Calculated properties

r2SCAN predicts that orthorhombic lanthanum gallium oxide (-1.5% biaxial strain parallel to (001)) has a lattice constant a of 5.419 Å, a lattice constant b of 7.665 Å, a lattice constant c of 5.586 Å, a density of 7.346 g/cm³, a mean distance to the nearest neighbour of 2.053 Å and a shortest distance from Ga to its first shell of neighbours of 1.959 Å. Measurements on LaGaO3 (perovskite, Pnma) find a = 3.875 Å (on the paper's own axes). Measurements on unstrained LaGaO3 (perovskite, Pnma) find a density of 7.208 g/cm³ (from unit-cell volume).
LAK gives Al₂BaCaZn₂ (P3̄m1) (remark: doubtful: it includes the strain energy of another functional's geometry) an energy of formation of -0.3 eV/atom.
HSE06 gives Al₄Sr (I4/mmm) a theoretical band gap of 0.0 eV.
LDA (VWN) predicts that scandium monoselenide (P6̄m2) has a resistivity times mean free path, ρλ (in the basal plane) of 9.381 10⁻¹⁶ Ω m² and a resistivity times mean free path, ρλ (along c) of 13.39 10⁻¹⁶ Ω m².
LDA predicts that BiMg₂O₆Sb (R3̄) has an energy of formation of -1.9 eV/atom.
r2SCAN gives La₃S₂SeTe₃Tl₃ (Cm) a hole mass (harmonic mean over directions) of 0.356 m_e, a highest zone-centre vibration of the computed cell of 206.7 cm⁻¹ and an energy of mixing from LaTlSeTe and LaTlSTe in the R3m structure of 0.133 meV/atom.
PBEsol predicts that magnesium monoxide (R3̄m) (remark: without LO-TO splitting) has a top optical phonon of 684 cm-1. Experimentally, MgO (rocksalt, Fm-3m) has a highest zone-centre phonon of 401 cm⁻¹ (powder, IR absorption).
r2SCAN+rVV10 gives GeSc4STe6 (P-3m1) a theoretical band gap of 0.2 eV.
r2SCAN+D3(BJ) gives BiIn₂S₂Sb (Cm) an energy of formation of -0.5 eV/atom.
MACE-MPA-0 (machine-learned potential) gives L11 CuNi a highest zone-centre vibration of the computed cell of 269.6 cm⁻¹.
MACE-MPA-0+D3(BJ) (machine-learned potential) gives IKO₆Pt (P312) (-0.75% biaxial strain parallel to (112̄0)) an energy relative to the unstrained cell of 0.527 meV/atom and a mean in-plane stress, positive in tension of -0.743 GPa.
r2SCAN predicts that AlGaMgS₂SeTe (P1) (+0.8% biaxial strain parallel to (001)) (remark: without LO-TO splitting) has a top optical phonon of 433 cm-1.
HSE06 gives RuZnZr (P6̄2m) (remark: doubtful: it includes the strain energy of another functional's geometry) an energy of formation of -0.4 eV/atom.
HSE06 gives AgAs₂Ga₃Te₂ (P4̄m2) a lowest optical phonon at the zone centre (negative if imaginary) of 31.23 cm⁻¹.
LDA predicts that B₂GeMgO₆ (R3̄) has an elastic Debye temperature of 818.1 K.
LDA gives alpha-tungsten diphosphide ([100] axis strained by +3%, remaining dimensions unchanged) a theoretical band gap of 0.0 eV. As measured, unstrained WP2 (Cmc21) has a band gap of 0 eV (a metal, no gap).